Computed values

compound  symmetry  observed  method  remark  calculated band gap [eV]
B3C17  R-3  -  DFT-r2SCAN  -  0.3
Mg6VMn3Fe5H30  P1  -  DFT-HSE06  -  2.2
BeGaSiBN4  I-4  -  DFT-HSE06  -  4.8
Pd3CuS  Cc  -  DFT-HSE06  -  0.0
K2SeS4  C2/m  -  HSE06+D3  -  1.6
LiNbF6  R-3  -  DFT-HSE06  -  7.6
Tl2MoO6  C2/c  -  DD-r2SCANH with spin-orbit coupling  -  2.2
CsBaBi2Nb3O12  Cm  -  DFT-r2SCAN  -  1.8
InGa3N4  P-43m  In0.25Ga0.75N (alloy, wurtzite, P63mc): band gap = 2.71 eV (film, spectroscopic ellipsometry)  G0W0 with spin-orbit coupling  -  2.3
BaPrAlTiO6  P21/m  -  DFT-r2SCAN  4f levels left out  3.1
CaFe4(AsO4)2(SO4)4  P1  -  DFT-HSE06  -  3.5
CsAg2PaTe2S2  C2/m  -  DFT-HSE06  -  0.9
K28H26O  Cm  -  GW (G₀W₀@r2SCAN)  -  3.6
CsAlTe2  I-42d  -  HSE06+D3  -  3.1
Y3Pt  Pnma  -  DFT-r2SCAN  -  0.0
NbO(AsO4)  P2_12_12_1  -  DFT-HSE06  -  4.3
K3Sr16Sm5As2S22  Immm  -  DFT-HSE06  4f levels left out  1.9
Rb4AsCl3  P2_1  -  DFT-HSE06  -  1.4
MgV2O6  P-3  -  r2SCANh  -  3.9
MnMoO4  Cmcm  -  r2SCAN+U  -  2.9
CsLiCa2Re2O10  Cmcm  -  DFT-HSE06  -  3.2
Cu2SiSe3  Cc  -  r2SCANh  -  1.4
MgScGaTiO6  P2/m  -  DFT-r2SCAN  -  3.5
Ba4Ca8H21F3  P321  -  DFT-r2SCAN  -  3.6